Calculations on Hf2TiCN2 (space group Imm2, no. 44) with DFT (PBE) yield an atomic volume of 11 A^3/atom.

With PET-MAD-S 1.6 (machine-learned potential), we obtain for W2Mo (space group P-3m1, no. 164) (under biaxial strain of +1.5% in the (0001) plane) an atomic volume of 16 A^3/atom.

Calculations on hexagonal-diamond germanium with DFT (PBE) yield an atomic volume of 24 A^3/atom. Experimentally, Ge (Fd-3m) has a volume of 22.64 Å³/atom (298 K, diffraction).

Calculations on ordered Hf0.5Ti0.5Si (space group P21/m, no. 11) (under biaxial strain of +2% in the (100) plane) with DFT (PBEsol) yield an atomic volume of 16 A^3/atom.

With DFT-LDA, we obtain for cadmium tetraphosphide (space group P21/c, no. 14) an atomic volume of 20 A^3/atom. In experiments on it, the volume is 20.67 Å³/atom (diffraction).

Calculations on ScWAs2 (space group P-6m2, no. 187) (7.5 GPa) with DFT (PBEsol) yield an atomic volume of 17 A^3/atom.

With DFT (PBEsol), we obtain for NbMoO5 (space group I4mm, no. 107) (5 GPa) an atomic volume of 17 A^3/atom.

Calculations on Pb6SSe5 (space group C2/m, no. 12) with SevenNet-l3i5 (machine-learned potential) yield an atomic volume of 30 A^3/atom.

With DFT (PBEsol), we obtain for YCo2Si2 (space group I4/mmm, no. 139) an atomic volume of 14 A^3/atom.

With DFT (PBEsol), we obtain for yttrium orthoaluminate (space group R-3, no. 148) (under biaxial strain of +1.5% in the (0001) plane) an atomic volume of 11 A^3/atom. In experiments on unstrained YAlO3 (P63/mmc), the volume is 12.34 Å³/atom (diffraction).

Calculations on BaFe2Al2 (space group C2/c, no. 15) with DFT (PBE) yield an atomic volume of 21 A^3/atom.

Calculations on Nb2WRuO8 (space group Cmm2, no. 35) with DFT (PBE) yield an atomic volume of 12 A^3/atom.